Ba$_3$Sc$_2$ZrO$_9$ (P$\bar{3}$m1), +4.5% biaxial strain parallel to (11$\bar{2}$0) by DFT (r2SCAN) -> theoretical bandgap energy 0.00 eV
ZnCdSSe (Pmc21) by hybrid DFT (HSE06) -> theoretical bandgap energy 2.28 eV; vs expt.: Cd0.5Zn0.5S0.5Se0.5 (wurtzite, P63mc): band gap = 2.45 eV (film, 300 K, optical transmission)
Pb$_2$HgZn$_3$O$_6$ (P3m1) by DFT (r2SCAN) -> theoretical bandgap energy 0.30 eV
cadmium metaborate (Cccm), uniaxial strain ε = -0.8% along [100] by hybrid DFT (HSE06) -> theoretical bandgap energy 4.90 eV